In the lab, ZrS3 (P21/m) shows a formation enthalpy of -619.8 kJ/mol (powder, assessed value from Chemical Thermodynamics of Zirconium). Calculations on ZrS3 (P2_1/m) with optB88-vdW yield a formation energy of -1.4 eV per atom.